Benchmark for CrSi2-type WAl2 (P6222)

Lattice constant a: calculated: DFT (r2SCAN) 4.834 Å | expt.: 4.742 Å (X-ray diffraction)
Lattice constant c: calculated: DFT (r2SCAN) 6.756 Å | expt.: 6.606 Å (X-ray diffraction)